Simulation summary

mBEEF run on intermetallic Mg4Y5Ag (space group P4/mmm, No. 123), neutral vacant Y site (VY) (site 2 of 3), 40-atom simulation cell finished: DOS near EF (about ±0.4 eV) = 0.913 states/eV per atom
r2SCAN run on intermetallic TiPdZn2(110) (space group F-43m, No. 216), 8.6-Å-thick slab finished: γ_surf = 1.65 J/m^2
vdW-DF3-opt2 run on In5N2P2Sb(100) (space group I-4m2, No. 119), 7.8-Å-thick slab finished: vacuum work function = 4.37 eV
OFR2 run on TiRuO3 (space group R-3), neutral Ti-on-Ru antisite, 40-atom cell, from the pure elements (remark: doubtful: it includes the strain energy of another functional's geometry) finished: E_form = -5.44 eV
HISS run on intermetallic YRhAu2 (space group P4/mmm, No. 123), neutral interstitial B (B_i), 32-atom simulation cell (remark: doubtful) finished: DOS near EF (about ±0.4 eV) = 0.248 states/eV per atom
r2SCAN run on intermetallic Sc2Zn3Al(10-10) (space group P63/mmc, No. 194), 13.6-Å-thick slab finished: DOS near EF (about ±0.2 eV) = 0.831 states/eV per atom
r2SCAN+rVV10+SOC run on Y3Sb2S (space group P-3m1, No. 164), Pb replacing Sb (PbSb), 1-in-8 replacement finished: DOS near EF (about ±0.4 eV) = 0.279 states/eV per atom
r2SCAN+rVV10 run on calcium rhodium boride Ca2Rh6B (space group Fm-3m, No. 225) finished: DOS near EF (about ±0.2 eV) = 0.643 states/eV per atom
HSE06 run on intermetallic Pd4Zn2GaSn (space group P4/mmm, No. 123), Al replacing Zn (AlZn) (14-fold site), 1-in-8 replacement finished: DOS near EF (about ±0.4 eV) = 0.280 states/eV per atom
r2SCAN run on intermetallic V2Mo13(001) (space group P-1, No. 2), 12.7-Å-thick slab finished: DOS near EF (about ±0.2 eV) = 0.722 states/eV per atom
r2SCAN+D3(BJ)-ATM run on trigonal Se (space group P3121, No. 152), Ag substitutional (AgSe), doped with 3.7% silver finished: calculated largest energy gap near the Fermi level = 0.380 eV; vs measured: undoped Se (P3121): band gap 1.85 eV (300 K)
r2SCAN run on intermetallic Zr2Pt2GaBi (space group I-42d, No. 122) finished: unit cell dimension a = 6.359 Å, unit-cell edge length c = 12.67 Å
vdW-DF2 run on Ag2CO3 (space group P21/m, No. 11) finished: volume per atom = 14.2 Å³ per atom; vs measured: volume 12.57 Å³/atom (diffraction)
PBEsol run on ZrAuAl2, (001) film, about 13 Å thick (on the ordered crystal's own axes), with Ga for the outermost Al finished: DOS near EF (about ±0.2 eV) = 0.640 states/eV per atom
r2SCAN run on Ni2PtPdSiGe (space group P21/m, No. 11) finished: crystal density = 10.98 g/cm3, average nearest-neighbor distance ⟨dNN⟩ = 2.346 Å, unit cell dimension a = 6.123 Å, cell length b = 3.592 Å, unit-cell edge length c = 7.149 Å, cell angle beta (conventional cell) = 90.90 degrees
rVV10 run on AlSr3O4H (space group I4/mcm, No. 140), neutral vacant Sr site (VSr) (10-fold site), 36-atom simulation cell (remark: doubtful: the moment doesn't fit the electron count, so bands are partly filled on this k-mesh) finished: total spin moment ms of the cell = 1.783 μB, largest local magnetic moment (spin contribution) = 0.140 μB